Simulation summary

At the PET-OMat-S (machine-learned potential) level, BaPdCuGa (space group R3m) shows a mean atomic volume of 24 A^3/atom.
According to DFT-r2SCAN, Y3PdGa2 (space group P4/mmm) has a mean atomic volume of 22 A^3/atom.
At the PET-OMat-S+D3(BJ) (machine-learned potential) level, LiZrPdGa (space group I-4m2) shows a mean atomic volume of 15 A^3/atom.
At the r2SCAN+rVV10 level, YRh2Sn (space group I4/mmm) shows a mean atomic volume of 18 A^3/atom.
According to DFT-PBEsol, CdHfSb (space group P4/nmm) has a mean atomic volume of 23 A^3/atom.
According to PET-OMAD-S (machine-learned potential), Mg4Ga4PN3 (space group I4mm) has a mean atomic volume of 14 A^3/atom.
According to PET-MAD-S 1.6 (machine-learned potential), TiAl2 (space group P6222) has a mean atomic volume of 16 A^3/atom. As measured, TiAl2 (Cmmm) has a volume of 16.09 Å³/atom (diffraction).
According to PET-OMAD-S (machine-learned potential), CdB (space group R-3m) has a mean atomic volume of 13 A^3/atom.
At the DFT-PBEsol level, ordered Sn0.2Ge0.8S0.4Se0.6 (space group R3m) shows a mean atomic volume of 22 A^3/atom.
At the rVV10 level, Sc2ZrS4 (space group Cmmm) shows a mean atomic volume of 20 A^3/atom.
At the HSE03 level, MgSc2In (space group Fm-3m) shows a mean atomic volume of 22 A^3/atom.
According to DFT-HSE06, Co3Si (space group Pm-3m) has a mean atomic volume of 12 A^3/atom.
At the DFT-r2SCAN level, Ba3Sc2WO9 (space group P-3m1) shows a mean atomic volume of 14 A^3/atom.
At the DFT-r2SCAN level, RuGe (space group Pm-3m) shows a mean atomic volume of 14 A^3/atom.
At the PET-OMAD-S (machine-learned potential) level, Hf4SiC2P (space group P-6m2) shows a mean atomic volume of 15 A^3/atom.
At the DFT-HSE06 level, C15 TiCo2 (space group Fd-3m) (+2% biaxial strain in the (110) plane) shows a mean atomic volume of 12 A^3/atom. Measurements on unstrained TiCo2 (Fd-3m) find a volume of 12.55 Å³/atom (diffraction).
According to vdW-DF2, VTiCN (space group R3m) (at 7.5 GPa) has a mean atomic volume of 10 A^3/atom.
At the DFT-PBEsol level, Rb2LiRhBr6 (space group P-3m1) shows a mean atomic volume of 29 A^3/atom.
According to DFT-PBEsol, LaCuS2 (space group P3m1) has a mean atomic volume of 22 A^3/atom. As measured, LaCuS2 (P21/c) has a volume of 20.86 Å³/atom (diffraction).
At the DFT-PBEsol level, dicobalt boride (space group I4/mcm) (+1.6% biaxial strain in the (001) plane) shows a mean atomic volume of 9 A^3/atom. Experimentally, unstrained Co2B (I4/mcm) has a volume of 8.85 Å³/atom (diffraction).
At the optB88-vdW level, 8H-silicon carbide (at 6 GPa) shows a mean atomic volume of 10 A^3/atom. Experiment gives SiC (8-layer polytype, P63mc) at ambient pressure a volume of 10.34 Å³/atom (diffraction).
According to SevenNet-l3i5 (machine-learned potential), BaAuAs2 (space group Cmcm) has a mean atomic volume of 26 A^3/atom.
According to OFR2, CaIrNiP2 (space group I-4m2) has a mean atomic volume of 15 A^3/atom.
At the BEEF-vdW level, Y2CuAgC (space group P4/mmm) shows a mean atomic volume of 19 A^3/atom.